Calculated properties

When Ta2O5 (Amm2) is measured, the band gap is 4.0 eV (powder, diffuse reflectance). Calculations on B-Ta₂O₅ (space group C2/c, monoclinic) with HSEsol yield a calculated min. direct gap of 4.761 eV. Calculations on a tetragonal BeCN₂(100) slab (space group I4̄m2, tetragonal) (thickness t = 11.8 Å) with HSE06 yield a specific surface energy of 0.4 J/m².